CaCo₂SiP in I4mm, substitutional Rh on the Co site, 1-in-10 replacement by DFT-HSE06 => density of states within about 0.4 eV of the Fermi energy 0.234 states/eV per atom
(010) YNbN₂ surface in Pnma, slab thickness = 6.5 Å by DFT-r2SCAN => surface formation energy 2.09 J/m^2
double perovskite Sr2AlTaO6 in Fm-3m, In substituting for Ta, 1 in 4 by AM05 (remark: doubtful: the moment doesn't fit the electron count, so bands are partly filled on this k-mesh) => total spin magnetic moment of the cell 1.222 μ_B, highest spin magnetic moment among all atomic sites 0.091 μ_B
ThAsS in P4/nmm, neutral As vacancy, 24-atom cell, from the pure elements by PET-MAD-S 1.6 (machine-learned potential) => formation energy 1.82 eV
Nb4O5 in P42/nmc, Mg substituting for Nb, 1 in 16 by DFT-r2SCAN => density of states within about 0.4 eV of the Fermi energy 0.291 states/eV per atom
(100) PrCoGe surface in P4/nmm, slab thickness = 6.1 Å by MACE-MPA-0 (machine-learned potential) => surface formation energy 1.02 J/m^2
Ge3Si7C2 in P3m1, neutral Ge vacancy (next to 4 Si), 48-atom cell, from the pure elements by DFT (LDA) (remark: doubtful: it includes the strain energy of another functional's geometry) => formation energy 1.47 eV
MoSi2C3 in P63mc, neutral Cu interstitial, 48-atom cell by DFT-PBEsol => density of states within about 0.4 eV of the Fermi energy 0.335 states/eV per atom
(112̄0) CsKZn₂As₂ surface in P3̄m1, slab thickness = 4.2 Å by DFT-HSE06 => E_vac − E_VBM 3.27 eV
(101) Nb₄WGe₃ surface in I4/mcm, slab thickness = 11.4 Å by r2SCAN+SOC => density of states within about 0.2 eV of the Fermi energy 0.464 states/eV per atom
YNi₂Sb₂, (100) film, approximately 9 Å thick, indexed in the ordered unit cell, with Fe on the outermost Ni sites by DFT-PBEsol => mean NN distance 2.566 Å, separation of the outermost nuclei along the surface normal 7.433 Å, distance from a substituted site to the nearest host atom in the film 2.486 Å
Mn₃Zn₂Ga₂ in C2/m by DFT-HSE06 => net magnetic moment μ 1.50 μ_B/atom
InP, substitutional Ta on the In site, 1-in-16 replacement by DFT-r2SCAN => energy of substitution 1.42 eV
SrMgPd, (100) film, around 8 angstroms thick, outermost palladium swapped out for silicon by DFT (LDA) => density of states within about 0.2 eV of the Fermi energy 0.591 states/eV per atom
Pt₇Ge in Fm3̄m, neutral Pt vacancy (next to 12 Pt), 32 atoms/cell by DFT (LDA) => density of states within about 0.4 eV of the Fermi energy 0.980 states/eV per atom
Ti2VSi3 in Amm2, (010) surface, 5.6 Å film by DFT-HSE06 (remark: doubtful: it includes the strain energy of another functional's geometry) => surface formation energy 2.25 J/m^2
Cu₄PbGeS₄Se₂ in Cm by DFT-r2SCAN => average nearest-neighbor distance around Ge (CN = 4) 2.352 Å, average nearest-neighbor distance around Pb (CN = 4) 2.656 Å
Al₃PAs₂ in Cmc2₁ by DFT-HSE06 => theoretical E_g 2.49 eV
HfFeNiSi₂ in I4̄m2, substitutional Zn on the Si site, 1-in-10 replacement by DFT (LDA) => density of states within about 0.4 eV of the Fermi energy 0.637 states/eV per atom
Co₃Ni₄ in I4/mmm by DFT (LDA) => density of states within about 0.4 eV of the Fermi energy 1.315 states/eV per atom, near-E_F spin polarization -54.76 %, highest spin magnetic moment among all atomic sites 1.633 μ_B
Sc2GeO5 in C2/c, neutral Sc vacancy (site 3 of 3), 48-atom cell, from the pure elements by MACE-MPA-0 (machine-learned potential) => formation energy 12.76 eV
Ta2Sn3SSe9 in P3m1, neutral Se vacancy (site 2 of 9), 45-atom cell by TASK => density of states within about 0.4 eV of the Fermi energy 0.250 states/eV per atom
Fe3Pt4Ni2 in C2/m, (001) surface, 7.6 Å film by r2SCAN+rVV10 => density of states within about 0.2 eV of the Fermi energy 0.671 states/eV per atom, near-E_F spin polarization -58.77 %, highest spin magnetic moment among all atomic sites 3.482 μ_B
GaAl₂N₃ in Cc by GW (G0W0@HSE06) => theoretical E_g 5.07 eV; vs expt.: GaAl2N3 (alloy, P63mc): band gap = 4.87 eV (film, optical transmittance and reflectance)